Computed values

- cubic Li3AsSe4 (space group P-43m, No. 215): BEEF-vdW longitudinal sound speed in the polycrystalline material 3.620 km s⁻¹, polycrystalline transverse sound velocity 2.015 km s⁻¹, Debye temperature ΘD from the average sound velocity 229.8 K
- trigonal CoAg2Cu3 (space group P3m1, No. 156): PBEsol electronic DOS in a window of about ±0.2 eV centered on the Fermi energy 0.557 states/eV per atom, maximum local spin moment 1.684 μ_B
- tetragonal CuY2PSe2 (space group I-4m2, No. 119): HSE06 calculated lowest direct bandgap 2.171 eV
- orthorhombic VMnCoNi (space group Pmmm, No. 47): PBEsol (remark: doubtful) volume 10.8 Å³/atom
- BiSb3SeTe5, two-dimensional (2D) nanosheet, +4% uniaxial strain in its plane, at right angles to a shortest lattice vector, other dimensions held: r2SCAN (remark: doubtful) ionization potential 5.25 eV
- triclinic W2Mo4AlGa (space group P-1, No. 2), P-1 order: SevenNet-0 (machine-learned potential) volume 15.5 Å³/atom
- hexagonal NaCuSe (space group P63/mmc, No. 194): PET-OMAD-S (machine-learned potential) volume 19.8 Å³/atom [measured: NaCuSe (P4/nmm): volume = 19.11 Å³/atom (diffraction)]
- B2 PtAl (space group Pm-3m, No. 221): LDA electronic DOS in a window of about ±0.2 eV centered on the Fermi energy 0.338 states/eV per atom, average band velocity magnitude at EF 9.399 10⁵ m/s
- YAu2Zn5 (space group Immm), +0.75% biaxial strain in the (001) plane: r2SCAN electronic DOS in a window of about ±0.2 eV centered on the Fermi energy 0.349 states/eV per atom, total energy per atom referenced to zero strain 0.712 meV per atom, average in-plane stress (σxx + σyy)/2 (tensile > 0) 0.763 GPa
- tetragonal MgAg2HfSe4 (space group I-4, No. 82): r2SCAN electron effective mass m* 0.67 mₑ
- rhombohedral SbNiCl6 (space group R-3, No. 148), at 3 GPa: HSE06 calculated band gap 0.59 eV
- monoclinic CrRuFe2P4 (space group Pm, No. 6): HSEsol electronic DOS in a window of about ±0.2 eV centered on the Fermi energy 0.146 states/eV per atom, spin polarization near EF -41.38 %, maximum local spin moment 2.445 μ_B
- rhombohedral PtSc2SnO6 (space group R3, No. 146): r2SCAN volume 12.2 Å³/atom
- SrPdP (space group P63/mmc): TM formation energy per atom -0.95 eV/atom
- cubic WCu3 (space group Fm-3m, No. 225): EAM (force field) volume 13.3 Å³/atom
- In2CoNi9 (space group P4/mmm): MACE-MPA-0 (machine-learned potential) formation energy per atom -0.02 eV/atom